DFT results

At the GGA-PBE level, Bi2CdS4 (I-42d) shows a formation energy per atom of -0.38 eV per atom. When bulk MgSiN2 (wurtzite-type superstructure, orthorhombic, Pna21) is measured, the band gap is 5.6 eV (powder, X-ray absorption and emission spectroscopy). At the HSE06@PBE level, the (11-20) face of magnesium silicon nitride (MgSiN2) (P3m1, #156) (thickness t = 6.2 Å) shows a computed E_gap of 3.13 eV. At the rSCAN level, a neutral Ga self-interstitial in ordered Ga0.5Al0.5N (P3m1, #156) (supercell of 36 atoms) (remark: doubtful) shows a cell spin magnetic moment of 0.480 μ_B and a highest spin moment of any atom of 0.084 μ_B. In experiments on HfOs (Pm-3m), the volume is 16.99 Å³/atom (diffraction). At the GGA-PBEsol level, CsCl-type HfOs shows a mean atomic volume of 16.7 Å3/atom.